First-principles data

Q: What does SevenNet-0 (machine-learned potential) give for cubic ordered Sr<sub>0.75</sub>Ca<sub>0.25</sub>O (space group Pm-3m)?
A: The formation energy is -2.79 eV atom⁻¹.

In the lab, unstrained LaLuO3 (perovskite, Pnma) shows an optical gap of 5.6 eV.
Task: estimate the DFT-HSE06 result for perovskite lanthanum lutetium oxide (-1% strain applied along the [100] axis).
Answer: calculated direct gap E<sub>g</sub>,dir 6.356 eV

Q: What does DFT (LDA) give for rhombohedral In<sub>7</sub>PAs<sub>6</sub> (space group R3m) (remark: doubtful: it includes the strain energy of another functional's geometry)?
A: The formation energy is -0.20 eV atom⁻¹.

Task: estimate the DFT-PBEsol result for rhombohedral Hf<sub>5</sub>GeN<sub>8</sub> (space group R-3m) (remark: doubtful).
Answer: mean clamped-ion dielectric constant 9.619 and isotropically averaged refractive index n(λ → ∞) 3.101

In the lab, NiGe (Pnma) shows a volume of 13.40 Å³/atom (diffraction).
Task: estimate the DFT (LDA) result for cubic nickel germanide (space group P2<sub>1</sub>3).
Answer: volume 12.3 Å³/atom

Task: estimate the r2SCAN0 result for tetragonal ordered Hg<sub>0.2</sub>Zn<sub>0.8</sub>S (space group I-4).
Answer: calculated direct gap E<sub>g</sub>,dir 3.517 eV

Q: What does DFT (LDA) give for tetragonal GaBP<sub>2</sub> (space group P-4m2) (-0.8% strain applied along the [100] axis)?
A: The energy difference ΔE with respect to the unstrained lattice is 0.687 meV atom⁻¹ and the uniaxial stress (tension positive) is -1.697 GPa.

Q: What does DFT-r2SCAN give for Cd2HgS2Te (space group I-4m2)?
A: The formation energy is -0.51 eV atom⁻¹.

Q: What does DFT-r2SCAN give for trigonal MgCd<sub>2</sub>S<sub>3</sub> (space group P3m1)?
A: The volume is 24.5 Å³/atom.

Q: What does BEEF-vdW give for monoclinic ordered Sn<sub>0.5</sub>Ge<sub>0.5</sub>O (space group Pc)?
A: The volume is 20.6 Å³/atom.

Q: What does DFT-r2SCAN give for orthorhombic Sc<sub>2</sub>IrAg (space group Immm)?
A: The near-Fermi-level density of states (DOS, window half-width ≈ 0.4 eV) is 0.571 states/eV per atom and the highest Γ-point phonon frequency of the simulation cell is 271.4 1/cm.

Task: estimate the DFT-PBEsol result for trigonal CsNaAg<sub>2</sub>Te<sub>2</sub> (space group P-3m1).
Answer: elastic Debye temperature θ<sub>D</sub> 171.4 K

Q: What does DFT-PBEsol give for CsAlC2S5O (space group P1) (remark: doubtful)?
A: The direction-averaged hole mass m<sub>h</sub> (harmonic mean) is 0.823 m0.

Q: What does DFT-HSE06 give for RbOsF6 (space group R-3m)?
A: The volume is 17.7 Å³/atom.

Task: estimate the DFT-HSE06 result for monoclinic Ag<sub>3</sub>PdNi (space group P2/m) (remark: doubtful).
Answer: volume 16.1 Å³/atom

Task: estimate the MS-PBEl result for cubic InZn<sub>2</sub>Sn (space group Fm-3m) (remark: doubtful).
Answer: average v<sub>F</sub> 10.38 10⁵ m/s

Task: estimate the vdW-DF-C09 result for orthorhombic BaMg<sub>2</sub>Au (space group Cmcm).
Answer: formation energy -0.46 eV atom⁻¹

Q: What does PBEsol0 give for Na2SnGeCl6 (space group R3) (-1.5% uniaxial strain along [1-100])?
A: The calculated E<sub>gap</sub> is 5.23 eV.

Q: What does SCAN+rVV10 give for tetragonal Rb<sub>2</sub>MgCl<sub>2</sub>Br<sub>2</sub> (space group I4/mmm)?
A: The volume is 29.7 Å³/atom.

Q: What does DFT-HSE06 give for tetragonal Cd<sub>3</sub>Ir<sub>2</sub>Ag (space group P4/mmm)?
A: The calculated E<sub>gap</sub> is 0.00 eV.

Q: What does DFT-PBEsol give for tetragonal Mo<sub>2</sub>RuIr<sub>5</sub>Al<sub>4</sub> (space group I4/mmm) (-1.6% strain applied along the [100] axis)?
A: The near-Fermi-level density of states (DOS, window half-width ≈ 0.4 eV) is 0.326 states/eV per atom, the energy difference ΔE with respect to the unstrained lattice is 3.924 meV atom⁻¹ and the uniaxial stress (tension positive) is -5.765 GPa.

Q: What does DFT-PBEsol give for rhombohedral In<sub>3</sub>GaAlN<sub>5</sub> (space group R3m) (-3% isotropic strain within the (10-10) plane)?
A: The lowest zone-centre optic mode frequency (negative when imaginary) is 50.43 1/cm.

Task: estimate the DFT-HSE06 result for CaMgHfZrN4 (space group P2/m).
Answer: mass per unit volume 6.590 g/cm³, avg. NN distance r<sub>NN</sub> 2.260 angstrom, unit cell dimension a 5.627 angstrom, b 3.246 angstrom, unit-cell edge length c 5.708 angstrom and conventional-cell β 109.4 deg

Task: estimate the r2SCAN+D4 result for Rb2Na2MgZn3P4 (space group Fmm2) (remark: doubtful).
Answer: mean clamped-ion dielectric constant 6.970 and isotropically averaged refractive index n(λ → ∞) 2.640

Task: estimate the PET-OMat-S (machine-learned potential) result for D019 WCo3 (space group P63/mmc) (-1% biaxial strain in the (0001) plane) (remark: without LO-TO splitting).
Answer: highest phonon wavenumber at q = 0 (without LO–TO splitting) 312 1/cm

Task: estimate the RPA@r2SCAN result for tetragonal K<sub>2</sub>GaH<sub>5</sub> (space group P4/mmm).
Answer: formation energy -0.14 eV atom⁻¹

Q: What does HISS give for trigonal MoAlSi (space group P3<sub>2</sub>12)?
A: The calculated E<sub>gap</sub> is 0.00 eV.

Q: What does DFT-HSE06 give for orthorhombic La<sub>4</sub>BiSbO<sub>4</sub> (space group Cmmm)?
A: The v<sub>L</sub> (polycrystal) is 4.020 km/s, the isotropic aggregate V<sub>S</sub> is 2.201 km/s and the elastic Debye temperature θ<sub>D</sub> is 256.1 K.

Task: estimate the DFT-PBEsol result for tetragonal AgZnAsO<sub>4</sub> (space group I-4) (+0.75% isotropic strain within the (001) plane).
Answer: energy difference ΔE with respect to the unstrained lattice 0.328 meV atom⁻¹ and half-trace of the in-plane stress tensor (compression negative) 0.478 GPa

Task: estimate the DFT-r2SCAN result for orthorhombic ordered Hf<sub>0.25</sub>Zr<sub>1.75</sub>Si (space group Amm2).
Answer: formation energy -0.83 eV atom⁻¹

Task: estimate the DFT-PBEsol result for PdNiCuSn (space group I-4m2).
Answer: near-Fermi-level density of states (DOS, window half-width ≈ 0.2 eV) 0.440 states/eV per atom, average v<sub>F</sub> 6.370 10⁵ m/s, G<sub>VRH</sub> 48.71 GPa, E<sub>VRH</sub> 133.3 GPa, elastic constant C<sub>11</sub> 207.2 GPa and elastic constant C<sub>12</sub> 140.1 GPa

Experiment gives HfSiO4 (zircon-type tetragonal, I41/amd) a = 6.571, c = 5.972 Å (ceramic, 300 K, X-ray diffraction). Experiment gives unstrained HfSiO4 (zircon type (hafnon), I41/amd) a density of 6.97 g/cm³ (synthetic).
Task: estimate the DFT-r2SCAN result for hafnon (hafnium orthosilicate) (+1.5% isotropic strain within the (001) plane).
Answer: unit cell dimension a 6.681 angstrom, unit-cell edge length c 5.919 angstrom, mass per unit volume 6.803 g/cm³, avg. NN distance r<sub>NN</sub> 1.715 angstrom, distance from hafnium to the closest atom in its first coordination shell 2.155 angstrom and maximum first-shell Hf–neighbour separation r<sub>max</sub> 2.250 angstrom